Q: What does rev-vdW-DF2 give for FeGa [Pm-3m]?
A: The magnetization M is 0.3 Bohr magnetons per atom.

Q: What does DFT (PBEsol) give for Fe2Pd3 [Cmcm] (spins 90° spiral)?
A: The magnetization M is 0.0 Bohr magnetons per atom.

Task: estimate the DFT (r2SCAN) result for MnNiZn6 [I4/mmm].
Answer: magnetization M 0.0 Bohr magnetons per atom

As measured, CrPt3 (Cu3Au type, Pm-3m) has a saturation moment per atom of 0.545 μB (0 K, ordered state).
Task: estimate the PBEsol+SOC result for CrPt3 [I4/mmm] (spins parallel).
Answer: magnetization M 0.5 Bohr magnetons per atom

Task: estimate the DFT (PBEsol) result for Ag2Mn [C2/m].
Answer: magnetization M 0.0 Bohr magnetons per atom

Task: estimate the vdW-DF-C09 result for TiNi2 [Fd-3m] (on the lattice of TiMo2).
Answer: magnetization M 0.2 Bohr magnetons per atom

Task: estimate the rMS-RPBEl result for Ir4Mn [C2/m] (at a pressure of 2 GPa).
Answer: magnetization M 0.0 Bohr magnetons per atom

Task: estimate the DFT (LDA) result for FeKSe2 [C2/c] ((001)-plane biaxial strain: +1.5%).
Answer: magnetization M 0.0 Bohr magnetons per atom

Task: estimate the DFT (r2SCAN) result for Co3Fe3Mn [Fmm2] (+2.4% uniaxial strain parallel to [010]).
Answer: magnetization M 2.5 Bohr magnetons per atom

Task: estimate the DFT (r2SCAN) result for IrMn3Ag2 [Pm].
Answer: magnetization M 0.7 Bohr magnetons per atom

When CoPd3 (alloy, Fm-3m) is measured, the saturation moment per atom is 0.85 μB (magnetic induction).
Q: What does DFT (PBEsol) give for CoPd3 [Pmmn] (up-down-up-down spin configuration)?
A: The magnetization M is 0.0 Bohr magnetons per atom.

Q: What does DFT (r2SCAN) give for BiCrSe2 [R-3m] (in the CrBiS2 lattice)?
A: The magnetization M is 0.0 Bohr magnetons per atom.

Task: estimate the AM05 result for AsPU [P4/nmm].
Answer: magnetization M 0.4 Bohr magnetons per atom

Q: What does DFT (r2SCAN) give for Co3Ag2Cu2 [Cm] (at 15 GPa)?
A: The magnetization M is 0.8 Bohr magnetons per atom.

Q: What does WC give for Ni2Pd [P-3m1]?
A: The magnetization M is 0.6 Bohr magnetons per atom.

Task: estimate the HSEsol result for Mn3IrRhSe8 [Cm] (at 4 GPa) (remark: not the ground state; doubtful: this method may have relaxed the cell to another structure than the given one).
Answer: magnetization M 0.8 Bohr magnetons per atom

Task: estimate the r2SCAN+D3(BJ) result for vanadium(IV) selenide (VSe2) [R3m] (at a pressure of 0.5 GPa).
Answer: magnetization M 0.3 Bohr magnetons per atom

Q: What does DFT (r2SCAN) give for Fe3MnNi3Pt [Cm] (applied [010]–[001] shear of +2.4%) (remark: not the ground state)?
A: The magnetization M is 1.9 Bohr magnetons per atom.

Task: estimate the HSE12s result for FeIrPdGa [F-43m] (remark: doubtful).
Answer: magnetization M 1.1 Bohr magnetons per atom

Task: estimate the hybrid DFT (HSE06) result for OPrSe2V [C2/m] ((001)-plane biaxial strain: -1.5%).
Answer: magnetization M 0.8 Bohr magnetons per atom

Task: estimate the DFT (r2SCAN) result for rubidium trichloromanganate (RbMnCl3) [P4/mbm] (parallel spin configuration).
Answer: magnetization M 1.0 Bohr magnetons per atom

Q: What does hybrid DFT (HSE06) give for NiO4V [P2/c] (-0.75% uniaxial strain parallel to [010])?
A: The magnetization M is 0.2 Bohr magnetons per atom.

Q: What does rev-vdW-DF2 give for MnO4 [P2/m] (opposite spins on successive (001) layers)?
A: The magnetization M is 0.0 Bohr magnetons per atom.

Q: What does hybrid DFT (HSE06) give for Al5CuMn2 [Amm2]?
A: The magnetization M is 0.7 Bohr magnetons per atom.

Q: What does TPSS give for O6PbSrVZr [F-43m]?
A: The magnetization M is 0.1 Bohr magnetons per atom.

Task: estimate the WC result for InMn2Ti [P4/mmm] (remark: doubtful).
Answer: magnetization M 0.8 Bohr magnetons per atom

Task: estimate the DFT (PBEsol) result for Co5Fe2Ni3 [P3m1] (in the Ru2Co5Ni3 lattice).
Answer: magnetization M 1.5 Bohr magnetons per atom

Task: estimate the HSE12s result for MnPd8 [I4/mmm] (opposite spins on successive (101) layers).
Answer: magnetization M 0.3 Bohr magnetons per atom

Q: What does hybrid DFT (HSE06) give for AuCoNa2O4 [Pm] ((100)-plane biaxial strain: -1%)?
A: The magnetization M is 0.0 Bohr magnetons per atom.

Q: What does DFT (PBEsol) give for Bi4CrTe7 [C2/m] ((010) in-plane biaxial strain of +1.6%, no out-of-plane cell relaxation)?
A: The magnetization M is 0.3 Bohr magnetons per atom.

Task: estimate the HSE03 result for titanium(III) oxyfluoride (TiOF) [P41212].
Answer: magnetization M 0.3 Bohr magnetons per atom

Task: estimate the DFT (PBEsol) result for MnNa2O4Sn [P2/m] (magnetic ordering: ferromagnetic).
Answer: magnetization M 0.6 Bohr magnetons per atom